Simulation summary

Calculations on AgCuSn [I4mm] with PBE yield a volume of 18.2 Å³/atom.

With r²SCAN, we obtain for AuScPb₂ [Fm3̄m] a volume of 24.0 Å³/atom.

With EAM (force field), we obtain for Fe₂PtNi [R3̄m] a volume of 12.0 Å³/atom.

Calculations on GaAlP2 [P-4m2] with GFN1-xTB (tight binding) yield a volume of 21.9 Å³/atom.

Calculations on RuCuAl₁₂ [Amm2] with PBEsol yield a volume of 15.6 Å³/atom.

Calculations on YAgTe₂ [P4̄2₁m] ([110] axis strained uniaxially by -1%) with MACE-MPA-0 (machine-learned potential) yield a volume of 29.8 Å³/atom.

With PBEsol, we obtain for GeSi₅N₈ [Pm] (ε_biax = -1.5% in the (001) plane) a volume of 10.6 Å³/atom.

Calculations on Al with MACE-MPA-0 (machine-learned potential) yield a volume of 16.5 Å³/atom. When it is measured, the volume is 16.41 Å³/atom (diffraction).

Calculations on Hg₄Zn₄S₅Se₃ [Cm] ([100] axis strained uniaxially by +3%) with MACE-MPA-0 (machine-learned potential) yield a volume of 25.0 Å³/atom.

Calculations on CdZn₂S₃ [P3m1] with Stillinger-Weber (force field) yield a volume of 21.4 Å³/atom.

Calculations on Cu₂AgSn₂ [P3m1] with RPBE yield a volume of 20.0 Å³/atom.

Calculations on CdSe [P6₃/mmc] with PBE+D3(BJ) yield a volume of 22.9 Å³/atom. As measured, CdSe (P63mc) has a volume of 28.05 Å³/atom (diffraction).

With LDA, we obtain for GeBiSbSe₄ [I4̄m2] a volume of 25.8 Å³/atom.

With PBE, we obtain for NbO₂ [C2/m] ([001] axis strained uniaxially by -4.5%) a volume of 13.5 Å³/atom. Measurements on unstrained NbO2 (I41/a) find a volume of 11.72 Å³/atom (diffraction).

Calculations on Zr3Cu [Pm-3m] with PET-OMat-S (machine-learned potential) yield a volume of 20.1 Å³/atom.

Calculations on FeB₃C [P2₁/c] with PBE yield a volume of 7.3 Å³/atom.

Calculations on GeSi₃O₈ [C2] with rigid-ion Morse (force field) yield a volume of 14.5 Å³/atom.

With LDA, we obtain for Pb₃SnSe₄ [Cmmm] a volume of 26.7 Å³/atom.

With PET-OMAD-S (machine-learned potential), we obtain for TiSi [Cmmm] (-1% uniaxial strain along [001]) a volume of 14.1 Å³/atom.

Calculations on PbMgSeTe [R3m] with PBEsol yield a volume of 26.9 Å³/atom.

Calculations on AlGa₃P₄ [P4̄3m] (ε_biax = -1.2% in the (001) plane) with PET-MAD-S 1.6 (machine-learned potential) yield a volume of 20.0 Å³/atom.

Calculations on Si₂C [P3m1] (at 6 gigapascals) with MACE-MPA-0 (machine-learned potential) yield a volume of 12.3 Å³/atom.

Calculations on Cs3BiSbBr9 [P3m1] with PET-MAD-S 1.6 (machine-learned potential) yield a volume of 39.1 Å³/atom.

With PBE, we obtain for GeSi3 [R3m] (+3% biaxial strain in the (0001) plane) a volume of 22.3 Å³/atom.

With PBE, we obtain for CoRuSi2 [P4mm] (at 9 GPa) a volume of 11.9 Å³/atom.

With PBEsol, we obtain for Cs₂CdS₂O₆ [R3̄m] a volume of 17.4 Å³/atom.

Calculations on EuCaBi [I4/mmm] with SevenNet-0 (machine-learned potential) yield a volume of 35.2 Å³/atom.

Calculations on Ti₃VO₈ [P4̄m2] (at 2.5 gigapascals) with PET-OMat-S (machine-learned potential) yield a volume of 11.5 Å³/atom.

With PBE, we obtain for W₂TeO₉ [Cmmm] (at 10 gigapascals) a volume of 14.4 Å³/atom.

With LAK, we obtain for Ta₂CrN₃ [P6̄2m] (at 3 gigapascals) a volume of 11.0 Å³/atom.

With PET-OMat-S+D3(BJ) (machine-learned potential), we obtain for Na₅H₇Se₄O₁₈ [P1̄] (ε_biax = -1.2% in the (010) plane) a volume of 11.7 Å³/atom. In the lab, unstrained Na5H7Se4O18 (P-1) shows a volume of 11.94 Å³/atom (diffraction).

Calculations on Y₃GaN₄ [Cmmm] with PBEsol yield a volume of 13.3 Å³/atom.